Calculated properties

[DFT-r2SCAN] orthorhombic SrDy₂S₄ (Pnma): bulk modulus B = 64 GPa
[r2SCAN+rVV10] rhombohedral Ac₂SI₂ (R-3m): reflectance (λ = 450 nm) = 19 %, reflectance (λ = 550 nm) = 27 %, reflectance (λ = 633 nm) = 35 %, reflectance (λ = 650 nm) = 40 %
[DFT-r2SCAN] trigonal ZnV₂O₆ (P-31m): dE_g/dP = -5.2 meV/GPa, calculated band-gap deformation potential dE_g/d ln V = 0.81 eV, calculated direct band gap deformation potential ∂Eg,dir/∂ln V = 1.62 eV, bulk modulus = 156 GPa [experiment: ZnV2O6 (monoclinic ambient phase, C2/m): bulk modulus = 129 GPa (300 K, high-pressure synchrotron powder XRD)]
[DFT-r2SCAN] orthorhombic YPtAl₄ (Cmcm): ε2^inter(0.5 eV) = 50, ε2^inter(0.75 eV) = 37, ε2^inter(1 eV) = 30, ε2^inter(1.25 eV) = 31, ε2^inter(1.5 eV) = 30, ε2^inter(2 eV) = 23
[DFT-HSE06] K2WF6 (C2/m): max abs(m) in W atomic spheres = 0.91 Bohr magnetons
[DFT-r2SCAN] Li2UPd5 (I4/mmm): electric field gradient (EFG) Vzz at lithium nuclei = -0.03 ×10²¹ V/m²
[DFT-r2SCAN] Rb2TiW3O12 (C2): atomic volume = 15.1 A^3/atom
[DFT-r2SCAN] cubic Ba₃Pd₄Ga₄ (I-43m): ħω_p = 2.70 eV, rms electron group velocity at EF = 3.34 ×10⁵ m/s, resistivity–mean free path product (ρλ) = 25.5 ×10⁻¹⁶ Ω m²